First-principles data

trigonal Mg<sub>6</sub>Se<sub>5</sub>Te in P3m1 by PBE => theoretical density 3.292 g/cm³, ⟨d<sub>NN</sub>⟩ 2.613 Å, lattice constant a 4.315 Å, c-axis lattice parameter 20.91 Å, mean bond length between the Mg site and its 4 nearest neighbours 2.635 Å
monoclinic SnGe<sub>2</sub>SiO<sub>8</sub> in C2 by RPBE => calculated band gap 3.12 eV
CdSnO3 in C2/m, +1.6% biaxial strain in the (100) plane by PBEsol => largest O–ligand distance in the first coordination shell 2.272 Å, lattice strain perpendicular to the (100) planes -1.093 %
monoclinic hafnia, -1.5% strain applied along the [010] axis by PBE => largest O–ligand distance in the first coordination shell 2.268 Å, mean ε<sub>trans</sub> 0.582 %
Al3GaN4 in P3m1 by LDA => calculated band gap 3.54 eV; vs expt.: Al0.75Ga0.25N (alloy, wurtzite, P63mc): band gap 5.25 eV (film, 300 K, deep-UV photoluminescence)
hcp copper in P6<sub>3</sub>/mmc, -2% biaxial strain parallel to (0001) by GFN1-xTB (tight binding) => softest optical mode frequency at q = 0 (negative if unstable) 59.18 1/cm
orthorhombic RuCoPtNi in Pmmm by PBE => V/N 13.0 Å^3/atom
tetragonal NiHgSi<sub>4</sub> in P4/mmm, at 6 GPa by PBEsol => calculated band gap 0.00 eV
KScSn2O6 in Amm2 by SCAN => calculated smallest direct gap 2.269 eV
rhombohedral BiRuAl<sub>2</sub>O<sub>6</sub> in R3 by SevenNet-l3i5 (machine-learned potential) => softest optical mode frequency at q = 0 (negative if unstable) 121.2 1/cm
tetragonal manganese(II) sulfide in I-4m2, -2% biaxial strain parallel to (001) by r2SCAN+rVV10 => maximum spin magnetic moment on a single atom 4.226 μB; vs expt.: unstrained MnS (α, Fm-3m): ordered moment 5 μB (for Mn, low temperature, neutron diffraction)
HfZrTi2O8 in C222, -0.75% biaxial strain in the (001) plane by B3LYP => calculated smallest direct gap 4.017 eV
rhombohedral Si<sub>7</sub>Ge<sub>3</sub>Sn<sub>4</sub> in R3m, at 1.5 GPa by MACE-MPA-0 (machine-learned potential) => V/N 24.3 Å^3/atom
HfZr2TiO8 in Cmmm, -2% biaxial strain in the (001) plane by PBE => ε(0) 79.3
hexagonal WCrO<sub>6</sub> in P6/mmm by PET-OMat-S (machine-learned potential) => softest optical mode frequency at q = 0 (negative if unstable) -324.6 1/cm
zinc blende boron phosphide by SevenNet-l3i5 (machine-learned potential) (remark: doubtful: it includes the strain energy of another functional's geometry) => formation energy -0.42 eV per atom; vs expt.: formation enthalpy -115.5 kJ/mol, or -0.5984 eV/atom (298 K, fluorine combustion calorimetry)
tetragonal Pb<sub>3</sub>S<sub>2</sub>Se in I4/mmm, -1% biaxial strain parallel to (001) by PBEsol => softest optical mode frequency at q = 0 (negative if unstable) 28.94 1/cm
orthorhombic CdPbSn in Fmmm by r2SCAN => V/N 27.5 Å^3/atom
trigonal ordered Cd<sub>0.5</sub>Zn<sub>0.5</sub>Te in P3m1, -2% strain applied along the [11-20] axis by bond-order (force field) => softest optical mode frequency at q = 0 (negative if unstable) 61.20 1/cm
trigonal TaSiC<sub>2</sub> in P3m1 by PET-MAD-S 1.6 (machine-learned potential) => softest optical mode frequency at q = 0 (negative if unstable) 180.6 1/cm
orthorhombic ordered AlP<sub>0.5</sub>As<sub>0.5</sub> in Pmn2<sub>1</sub> by PBEsol => theoretical density 3.066 g/cm³, ⟨d<sub>NN</sub>⟩ 2.391 Å, lattice constant a 3.934 Å, unit-cell parameter b 6.814 Å, c-axis lattice parameter 6.458 Å, mean bond length between the Al site and its 4 nearest neighbours 2.414 Å
Pt<sub>2</sub>SSe<sub>2</sub>Te, freestanding sheet by PBE => calculated band gap 0.17 eV
AlB3As4 in Pmm2 by LDA => density of states N(E) averaged over approximately E<sub>F</sub> ± 0.2 eV 0.051 states/eV per atom
Pt2InP in Pmn21, -1% uniaxial strain along [001] by PBEsol => V/N 16.8 Å^3/atom